First-principles data

DFT (r2SCAN) predicts that NiSi2 (Fm-3m) (+1% uniaxial strain along [110]) has an electronic density of states near the Fermi level (within about 0.2 eV) of 0.273 states/eV per atom, a mean carrier speed at the Fermi energy of 6.618 10⁵ m/s, an unscreened plasma energy averaged over polarisation directions of 5.272 eV, a ρ × λ (directional average) of 14.25 10⁻¹⁶ Ω m², an E_strain of 0.291 meV atom⁻¹ and a σ_uniaxial (tensile > 0) of 1.274 GPa. Measurements on unstrained NiSi2 (Fm-3m) find a plasma energy of 4.6 eV (Drude fit to optical constants). HSE12 gives Cu4P (I4/m) (fixed Cu4As cell) an electronic density of states near the Fermi level (within about 0.2 eV) of 0.247 states/eV per atom. DFT-PBEsol gives ThSiSe (I4/mmm) (+3% shear strain between [110] and [001]) an electronic density of states near the Fermi level (within about 0.2 eV) of 0.168 states/eV per atom, an E_strain of 3.874 meV atom⁻¹ and a τ of 1.815 GPa. hybrid DFT (HSE06) gives Ag3Sc2Au2Zn (P-4m2) an electronic density of states near the Fermi level (within about 0.2 eV) of 0.328 states/eV per atom. MN15-L gives infinite-layer LaNiO2 an electronic density of states near the Fermi level (within about 0.2 eV) of 0.161 states/eV per atom, a mean carrier speed at the Fermi energy of 4.956 10⁵ m/s, an electron spin polarization in an energy window around EF of -35.95 % and a maximum site-projected spin moment of 1.094 μ_B. r2SCAN+SOC predicts that EuGe2-type barium disilicide ((11-20) plane strained biaxially by -2.25%, remaining dimensions unchanged) has an electronic density of states near the Fermi level (within about 0.2 eV) of 0.316 states/eV per atom, a mean carrier speed at the Fermi energy of 5.776 10⁵ m/s, an E_strain of 10.79 meV atom⁻¹ and an average in-plane stress (σxx + σyy)/2 (tensile > 0) of -3.162 GPa. HSEsol predicts that Zn3SiAl (P63mc) (remark: doubtful: the k-mesh, or the interpolation on it, may be too coarse) has an electronic density of states near the Fermi level (within about 0.2 eV) of 0.342 states/eV per atom. TM gives Ba2Pt2Zn (Immm) an electronic density of states near the Fermi level (within about 0.2 eV) of 0.615 states/eV per atom. rev-vdW-DF2 predicts that Sr2Rh (Fm-3m) (remark: doubtful: the average over energy may be far from the value at the Fermi level itself, and can even change the other way) has an electronic density of states near the Fermi level (within about 0.2 eV) of 0.955 states/eV per atom. HSE12s gives ZrVWSi6 (Fmm2) an electronic density of states near the Fermi level (within about 0.2 eV) of 0.202 states/eV per atom. DFT (LDA) gives Hf3TiIn (Imm2) (uniaxial strain ∥ [100]: +1%) an electronic density of states near the Fermi level (within about 0.2 eV) of 1.148 states/eV per atom, an E_strain of 0.153 meV atom⁻¹ and a σ_uniaxial (tensile > 0) of 0.649 GPa. DFT (r2SCAN) predicts that Nb2TaIr (P42/mmc) has an electronic density of states near the Fermi level (within about 0.2 eV) of 0.536 states/eV per atom.